Calculated properties

Crystal; Space group; Method; Result; expt.
Ba3ScHf2O9; P-3m1; HSE06; largest sphere-integrated O moment magnitude 0.15 Bohr magnetons; -
rhombohedral Co1 F6 Th1; R-3; HSE06; largest sphere-integrated Co moment magnitude 2.66 Bohr magnetons; -
monoclinic Ag1 Br4 Co1 Rb1; P21/m; HSE06; largest sphere-integrated Co moment magnitude 2.59 Bohr magnetons; -
rock-salt nickel monoxide; -; HSE06; largest sphere-integrated Ni moment magnitude 1.68 Bohr magnetons; ordered moment = 1.698 μB (for Ni, 300 K, neutron powder diffraction)